PBEsol predicts that 10H-ZnS [P63mc] (-1.6% biaxial strain in the (0001) plane) has a cell volume per atom of 18.8 Å3/atom. As measured, unstrained ZnS (10-layer polytype, P63mc) has a volume of 19.76 Å³/atom (diffraction).